Compound & Symmetry & Case & Method & Remark & Calculated band gap [eV] & measured \\
\hline
SnGe3 & P6_3mc, #186 & - & PBE0 & - & 0.0 & - \\
InAlO3 & Cm, #8 & +1.6% biaxial strain in (010), no Poisson relaxation & HSE06@PBE & - & 3.4 & - \\
MoS2 & - & two-dimensional crystal & hybrid DFT (HSE06) & - & 2.4 & - \\
Mg5ZnO6 & C2/m, #12 & +1.5% biaxial strain in (010), no Poisson relaxation & DFT (PBE) & - & 3.2 & - \\
Tl3ClBr2 & P-6m2 & +2.4% biaxial strain in the (0001) plane, other dimensions held & DFT (PBE) & - & 2.2 & - \\
GaInN2 & C2/m, #12 & - & GW (G₀W₀@PBE) & - & 0.9 & In0.5Ga0.5N (alloy, wurtzite, P63mc): band gap = 1.75 eV (film, 295 K, optical absorption) \\
Al3Ta3N8 & Pm, #6 & (001) in-plane biaxial strain of -1.5% & HSE06@PBE & - & 3.1 & - \\
Mn2PI & Cm, #8 & - & DFT-LDA & - & 0.0 & - \\
In2Ga4AlP7 & Imm2, #44 & - & PBE0 & - & 2.8 & - \\
Na3AgH4O4 & Cm & -2.25% uniaxial strain along [010] & HSE06@PBE & - & 2.8 & - \\
TiSnS4 & P-3m1, #164 & - & HSEsol & - & 1.0 & - \\
GaAl2N3 & P6_3mc, #186 & - & DFT (PBE) & - & 3.2 & GaAl2N3 (alloy, P63mc): band gap = 4.87 eV (film, optical transmittance and reflectance) \\
Al2NP & R3m, #160 & - & PBE+D3 & - & 0.0 & - \\
Hg2PbSe2Te & Immm, #71 & - & DFT (PBEsol) & - & 0.0 & - \\
cubic perovskite CsCaF3 & Pm-3m, #221 & - & DFT-LDA & - & 7.3 & - \\
FeSe & - & two-dimensional crystal, uniaxial Δa/a_0 = +2%, with a the shortest lattice vector & PW91 & doubtful & 0.0 & - \\